Computed values

LuN6Sc5 (space group P-3m1, #164); PBEsol; formation energy: -2.0 eV per atom
fluorite O2Th, [111] axis strained uniaxially by -1.5%; PBEsol; average volume per atom: 14 Å³ per atom; vs measured: unstrained O2Th (Fm-3m): volume 14.57 Å³/atom (diffraction)
AgScSe3Sr (space group Cmcm, #63); r2SCANh; average volume per atom: 24 Å³ per atom
CoLi2S4Sn (space group I-42m, #121); PBEsol; isotropic shear modulus μ (Hill approximation): 17.03 GPa; E_Hill: 45.52 GPa; elastic constant C11: 64.06 GPa; elastic constant C12: 50.46 GPa; elastic constant C13: 34.63 GPa; elastic constant C33: 56.08 GPa
HNaSeZn (space group R-3m, #166), (11-20) in-plane biaxial strain of +1.5%, no out-of-plane cell relaxation; M06-SX; calculated Eg: 3.6 eV
Cu2CaSiS4 (space group I-42m); PET-OMAD-S (machine-learned potential); lowest Γ-point phonon frequency excluding acoustic modes (imaginary reported as negative): 64.69 cm-1
Sr3CaO4 (space group Pm-3m); HSE06; average volume per atom: 16 Å³ per atom
Al3Bi2O6Sb (space group C2/m, #12); HSE06; average volume per atom: 13 Å³ per atom
BPtRh2Y (space group P4/mmm, #123); SCAN; formation energy: -1.0 eV per atom
O12WY6 (space group R-3, #148); r2SCAN (remark: without LO-TO splitting); highest Γ-point phonon frequency: 797 cm-1
IrMo2Nb (space group Ama2, #40); HSE06; calculated Eg: 0.0 eV
C4Cr2MoSi (space group P3m1, #156); PBEsol; mean density of states in a window of roughly ±0.2 eV centred on EF: 0.776 states/eV per atom; spin polarisation near the Fermi level: 23.47 %; largest single-site spin moment (m_max): 1.236 Bohr magnetons
LiSi2P3 (space group Imm2), +1.5% shear strain between [001] and [100]; PBEsol; lowest Γ-point phonon frequency excluding acoustic modes (imaginary reported as negative): 77.40 cm-1
ZrPtPdMg (space group F-43m); SevenNet-0 (machine-learned potential); average volume per atom: 18 Å³ per atom
In2S2SnTe2 (space group R3m, #160); HSE06; mean density of states in a window of roughly ±0.2 eV centred on EF: 0.224 states/eV per atom
As2GaIn5Sb4 (space group Cm, #8); PBEsol; isotropic shear modulus μ (Hill approximation): 23.18 GPa; E_Hill: 59.79 GPa; ν (Hill average): 0.289; empirical Vickers hardness estimate: 3.501 GPa; vL (polycrystal): 3.720 km s⁻¹; vt (polycrystal): 2.025 km s⁻¹